First-principles data

Within r²SCAN+SOC, Hf2Pd3In (P-3m1) is found to have a density of states within about 0.4 eV of the Fermi level of 0.570 states/eV per atom.
Within HSE, Rb2MgZn2Se4 (C2/m) is found to have a lattice constant a of 15.85 Å, a lattice constant b of 4.032 Å and a lattice constant c of 7.954 Å.
Within HSE, substitutional cadmium on the bismuth site (CdBi) in BiInPt5 (No. 123) (substituted fraction x = 1/4) is found to have a density of states within about 0.4 eV of the Fermi level of 0.316 states/eV per atom.
Substitutional carbon on the arsenic site (CAs) (site 6 of 6) in Al2InAs3 (No. 1) (substituted fraction x = 1/12) was studied in PET-OMAD-S+D3(BJ) (machine-learned potential), where its substitution energy equals 2.29 eV.
Experimentally, undoped GaSe (P63/mmc) has a band gap of 2.0 eV. Substitutional tin on the selenium site (SnSe) in β-GaSe (substituted fraction x = 1/16) was studied in HSE06+D3(BJ) (remark: doubtful), where its computed widest gap near the Fermi level equals 0.700 eV.
The (11-20) surface plane of Hg2CdMgTe4 (No. 160) (film thickness 11.5 Å) was studied in GGA-PBEsol, where its computed band gap equals 0.92 eV.
Sc3GaAl2N6 (Pm) was studied in r²SCAN, where its lattice constant a equals 5.287 Å, its lattice constant b equals 3.055 Å and its lattice constant c equals 7.486 Å.
Experimentally, Te (P3121) has a volume of 33.94 Å³/atom (diffraction). Within r²SCAN, Te (No. 152) is found to have a volume of 36.2 Å³/atom.
Within r²SCAN+D3(BJ), a sheet of InGa2Te2Se (Cm) (2 layers) is found to have an electron effective mass of 0.27 m_e.
Within r²SCAN, a neutral vacancy on the rubidium sublattice (VRb) in Rb2GeCl4Br2 (No. 139) (36 atoms/cell) is found to have a mean outward shift of the defect site's first shell of neighbours of 0.045 Å and a largest shift of a host atom of 0.099 Å.
MnTa4Si (No. 124) was studied in SevenNet-l3i5 (machine-learned potential), where its lowest optical phonon at the zone centre (negative if imaginary) equals -129.4 cm⁻¹.
Within r²SCAN, a neutral vacancy on the arsenic sublattice (VAs) in NiNb4As (No. 124) (24 atoms/cell) is found to have a mean outward shift of the defect site's first shell of neighbours of -0.055 Å and a largest shift of a host atom of 0.338 Å.
SnHgLi2S3Te (No. 8) was studied in PET-OMAD-S+D3(BJ) (machine-learned potential), where its volume equals 23.2 Å³/atom.
NbMo3Al2C2 (P3m1) was studied in vdW-DF, where its density of states within about 0.4 eV of the Fermi level equals 0.526 states/eV per atom.
The (100) surface of MgScZr (P4/nmm) (8.0 Å film) was studied in HSE, where its computed band gap equals 0.00 eV.
Within HSE12, the (11-20) surface plane of PdPt (No. 187) (film thickness 9.5 Å) is found to have a work function of 5.28 eV.